Simulation summary

According to hybrid DFT (HSE06), LiBeP [P4/nmm] has a theoretical minimum vertical gap between the valence and conduction bands of 2.24 eV.

According to hybrid DFT (HSE06), Zn2SnO4 [P4122] has a theoretical minimum vertical gap between the valence and conduction bands of 3.24 eV and a theoretical band-gap energy (incl. SOC) of 3.24 eV.

According to HSEsol, Cu2Ga2SSe3 [No. 5] has a theoretical minimum vertical gap between the valence and conduction bands of 1.59 eV and a mass density of 5.41 g/cm^3. When CuGaS0.5Se1.5 (alloy, I-42d) is measured, the band gap is 1.87 eV (experimental value quoted from Samanta).

According to hybrid DFT (HSE06), Cu4ZrTe4 [I-42m] has a theoretical minimum vertical gap between the valence and conduction bands of 2.17 eV.

At the r2SCANh level, O32Pb16ThTi7 [No. 8] shows a theoretical minimum vertical gap between the valence and conduction bands of 3.44 eV, a theoretical band-gap energy (incl. SOC) of 3.25 eV, a mass density of 7.22 g/cm^3 and a decomposition energy (negative if stable) of 136 meV atom⁻¹.

At the hybrid DFT (HSE06) level, BiLuTe3 [No. 160] shows a theoretical minimum vertical gap between the valence and conduction bands of 1.42 eV and a theoretical band-gap energy (incl. SOC) of 0.09 eV.

At the r2SCAN+U level, La5Mo2O12 [No. 5] shows a theoretical minimum vertical gap between the valence and conduction bands of 1.52 eV.

According to hybrid DFT (HSE06), MoSeS [P-3m1] has a theoretical minimum vertical gap between the valence and conduction bands of 1.99 eV and a theoretical band-gap energy (incl. SOC) of 1.29 eV. In the lab, MoSeS (Janus 1H monolayer, P3m1) shows an optical gap of 1.75 eV (monolayer, 77 K, photoluminescence).